{"compound": "Cr1 F6 Sr1", "space_group": "#148", "method": "PET-OMat-S (machine-learned potential)", "remark": "doubtful: it relaxed to a cell whose proportions differ from the given one's by over 8%", "shear modulus (VRH average) [GPa]": 15.45, "Hill Young's modulus EH [GPa]": 35.67, "C11 [GPa]": 34.59, "C12 [GPa]": 0.75, "C13 [GPa]": 13.09, "C33 [GPa]": 35.00}
{"compound": "Cd1 Pd1", "space_group": "#221", "measured": "Cd1 Pd1 (P4/mmm): volume = 16.64 Å³/atom (diffraction)", "method": "optB88-vdW", "cell volume per atom [Å³/atom]": 18}
{"compound": "In3 Na1 Sb2 Te2", "space_group": "#115", "method": "DFT-HSE06", "theoretical bandgap energy [eV]": 0.8}
{"compound": "CuInSiS4", "space_group": "I-4", "system": "+1% biaxial strain in the (001) plane", "method": "DFT-r2SCAN", "elastic strain energy [meV atom⁻¹]": 0.583, "average of the two in-plane principal stresses (tension taken as positive) [GPa]": 0.429}
{"compound": "Li1 Rh2 Sn1", "space_group": "#225", "method": "DFT-HSE06", "density of states within about 0.2 eV of the Fermi energy [states/eV per atom]": 0.238, "average vF [10⁵ m/s]": 9.466}
{"compound": "B1 Mg1 N2 Na1", "space_group": "#119", "method": "SevenNet-0 (machine-learned potential)", "lowest zone-center optical phonon frequency (negative if imaginary) [cm⁻¹]": 157.2}
{"compound": "B2 N1 P1", "space_group": "#115", "method": "DFT-r2SCAN", "lowest zone-center optical phonon frequency (negative if imaginary) [cm⁻¹]": 427.9}
{"compound": "Hf2 N6 Ta1 V3", "space_group": "#155", "method": "DFT-PBEsol", "C33 [GPa]": 641.6, "C44 [GPa]": 142.8, "isotropic Poisson ratio (VRH)": 0.268, "speed of sound (longitudinal, polycrystalline) [km/s]": 7.003, "S-wave velocity of the polycrystalline material [km/s]": 3.945, "Debye characteristic temperature from elastic data [K]": 611.7}